DFT results

Cu2 Ga1 In1 Te4 (I4̄2m) (biaxial ε_∥ = +1%, (001) plane) was studied in PBEsol, where its computed band gap equals 0.00 eV. In the lab, Cu2 Ga1 In1 Te4 (alloy, I-42d) shows a band gap of 1.27 eV (film, optical absorption).